rVV10 run on Sb8Te11S (space group Pm) finished: volume per atom = 34.5 Å³/atom
GGA-PBEsol run on brownmillerite Ba2In2O5 finished: volume per atom = 16.8 Å³/atom; vs measured: volume = 16.97 Å³/atom (diffraction)
GGA-PBEsol run on orthorhombic C3HfNbTa (space group Imm2, no. 44) finished: volume per atom = 11.3 Å³/atom
r2SCAN meta-GGA run on D03 Fe3Ga (space group Fm-3m), at 6 GPa finished: volume per atom = 11.8 Å³/atom; vs measured: Fe3Ga (Pm-3m) at ambient pressure: volume = 12.67 Å³/atom (diffraction)
GGA-PBEsol run on tetragonal GaLi2S4Sc (space group I-4, no. 82) finished: volume per atom = 21.1 Å³/atom
optB88-vdW run on monoclinic In3P3S3Tl2 (space group Pm, no. 6) finished: volume per atom = 28.1 Å³/atom
GGA-PBEsol run on tetragonal CdSe2Sn (space group P-4m2, no. 115) finished: volume per atom = 31.9 Å³/atom
LAK run on hexagonal AsTi (space group P6_3/mmc, no. 194), +1.5% uniaxial strain along [11-20] finished: volume per atom = 17.9 Å³/atom
r2SCAN meta-GGA run on Cu2Ni2AgAuIn4 (space group Cm) finished: volume per atom = 17.4 Å³/atom
r2SCAN meta-GGA run on tetragonal CFeMgNi2 (space group P4/mmm, no. 123), -1% uniaxial strain along [100] (remark: doubtful) finished: volume per atom = 11.1 Å³/atom
AM05 run on fct FePt finished: volume per atom = 13.3 Å³/atom; vs measured: volume = 13.80 Å³/atom (diffraction)
DFT-LDA run on ZrTi2ZnIn2 (space group I4/mmm) finished: volume per atom = 17.7 Å³/atom
r2SCAN meta-GGA run on tetragonal GaInMn2 (space group P4/mmm, no. 123) finished: volume per atom = 16.4 Å³/atom
vdW-DF2 run on B2 InY (space group Pm-3m, no. 221) finished: volume per atom = 28.7 Å³/atom; vs measured: volume = 27.65 Å³/atom (diffraction)
DFT-LDA run on tetragonal Ag2GeTe4Zn (space group I-42m, no. 121) finished: volume per atom = 29.3 Å³/atom
r2SCAN meta-GGA run on Rb2MgGeTe4 (space group I-42m), +0.8% biaxial strain in the (100) plane finished: volume per atom = 36.3 Å³/atom
rSCAN run on MgHfIrTl (space group F-43m) finished: volume per atom = 18.0 Å³/atom
HSE06 hybrid DFT run on 15R-CSi, +1.6% biaxial strain in the (11-20) plane finished: volume per atom = 10.6 Å³/atom; vs measured: unstrained CSi (P3m1): volume = 10.34 Å³/atom (diffraction)
MACE-MPA-0 (machine-learned potential) run on tetragonal CaIrPtSi2 (space group I-4m2, no. 119) finished: volume per atom = 17.1 Å³/atom
vdW-DF-cx run on orthorhombic LaNO2Zr (space group I2_12_12_1, no. 24) finished: volume per atom = 14.1 Å³/atom
PET-OMat-S (machine-learned potential) run on cubic Be4OSe3 (space group P-43m, no. 215) finished: volume per atom = 14.3 Å³/atom
PET-MAD-S 1.6 (machine-learned potential) run on tetragonal B2NiPt (space group I-4m2, no. 119), at 4.5 GPa finished: volume per atom = 12.2 Å³/atom
BEEF-vdW run on rhombohedral CaCd2Te4Zn (space group R3m, no. 160) finished: volume per atom = 37.4 Å³/atom
PET-OMat-S (machine-learned potential) run on tetragonal Sn2ZnZr (space group P4/mmm, no. 123) finished: volume per atom = 21.5 Å³/atom
GGA-PBEsol run on trigonal BaMg2O8P2 (space group P-3, no. 147) finished: volume per atom = 15.3 Å³/atom
HSE06 hybrid DFT run on orthorhombic Ge2Zr (space group Fddd, no. 70) finished: volume per atom = 17.9 Å³/atom; vs measured: Ge2Zr (Cmcm): volume = 17.78 Å³/atom (diffraction)
rev-vdW-DF2 run on cubic AlMo2W (space group Fm-3m, no. 225) finished: volume per atom = 15.5 Å³/atom
GGA-PBEsol run on hexagonal AgLuO2 (space group P6_3/mmc, no. 194) finished: volume per atom = 15.3 Å³/atom
OFR2 run on ScCo2Sn (space group Fm-3m), at 15 GPa finished: volume per atom = 13.3 Å³/atom; vs measured: ScCo2Sn (Fm-3m) at ambient pressure: volume = 14.81 Å³/atom (diffraction)
DFT-LDA run on 1T-HfS2 (space group P-3m1), at 1 GPa finished: volume per atom = 20.2 Å³/atom
GGA-PBEsol run on orthorhombic As4Ga5N (space group Imm2, no. 44) finished: volume per atom = 19.9 Å³/atom
MACE-MPA-0 (machine-learned potential) run on orthorhombic In2IrLa (space group Cmcm, no. 63) finished: volume per atom = 23.7 Å³/atom